- trigonal ZnSiN2 (zinc silicon nitride) (P3m1), (11-20) face, 4.6-Å-thick slab: PBEsol+D3(BJ) calculated bandgap 1.1 eV
- rhombohedral perovskite lanthanum gallium oxide, (11-20) face, 5.6-Å-thick slab: revPBE+D3(BJ) conduction band minimum below the vacuum level 2.8 eV
- rhombohedral Mo6SbS8 (R-3), Cl at the S position (next to 4 Mo), dopant: Cl, 6.25%: PBEsol unit cell dimension a 9.124 Å, cell length c 11.12 Å, average nearest-neighbor distance at the 4-coordinate dopant site 2.521 Å, ΔV/V (per-atom volumes) 1.324 %
- cubic Li2AgBi (F-43m): MACE-MPA-0 (machine-learned potential) cell volume per atom 20 Å³ per atom; vs observed: volume 19.10 Å³/atom (diffraction)
- rhombohedral CaCl2 (calcium dichloride) (R-3m), Se at the Cl position, 1 of 32 replaced: r²SCAN+rVV10 (remark: doubtful: it includes the strain energy of another functional's geometry) substitutional energy 3.7 eV
- orthorhombic ordered Zr0.5Ti0.5Si2 (Amm2), (010) face, 7.2-Å-thick slab: LDA electron work function 4.6 eV
- AlN (F-43m), (110) surface, 7.8 Å film: RPBE surface energy 2.3 J/m2
- alpha-elemental tin (Fd-3m), (111) face, H-terminated 11.3 Å slab: PBEsol surface energy γ relative to the bulk crystal and gas-phase H2 0.397 J/m2
- AlB2-type niobium diboride, (11-20) face, 10.8-Å-thick slab: LDA (remark: doubtful: it includes the strain energy of another functional's geometry) surface energy 3.2 J/m2
- Na2Te (Pnma), As substituting for Te, 1 in 8: PBE total spin moment per cell 1 Bohr magnetons, maximum atom-resolved spin moment 0.235 Bohr magnetons
- monoclinic ordered Al0.125In0.25Ga0.625As (Cm): MACE-MPA-0 (machine-learned potential) Hill shear modulus 27.34 GPa, polycrystalline Young's modulus (Hill) 71.17 GPa, highest zone-center phonon frequency of the computed cell 327.8 cm-1, ΔE_mix vs. Cm In3Ga5As8 and Cm Al3Ga5As8 6.042 meV atom⁻¹, isotropic Poisson ratio (VRH) 0.302, empirically estimated Vickers hardness 4.128 GPa
- Pb2Pt2S3Se5, sheet: PBE (remark: doubtful) conduction band minimum below the vacuum level 5.1 eV
- orthorhombic TiTaNbC3 (Imm2), (010) face, 8.8-Å-thick slab: r2SCAN DOS near EF (about ±0.2 eV) 0.223 states/eV per atom
- kesterite-type copper zinc tin sulphide, Mn at the Cu position (site 2 of 2), doped with 25% manganese and biaxially strained by -0.8% in the (001) plane: PBE (remark: doubtful: the moment doesn't fit the electron count, so bands are partly filled on this k-mesh) total spin moment per cell 4.173 Bohr magnetons, maximum atom-resolved spin moment 4.118 Bohr magnetons
- trigonal AuAsTe2 (P3m1), (11-20) face, 7.0-Å-thick slab: PBE (remark: doubtful: the gap is so narrow that the bands may be crossed or inverted) calculated bandgap 0.1 eV
- HfZrN2 (Pm), neutral N vacancy (site 1 of 6), 24-atom cell, from the pure elements: PBEsol formation energy E_f 3.4 eV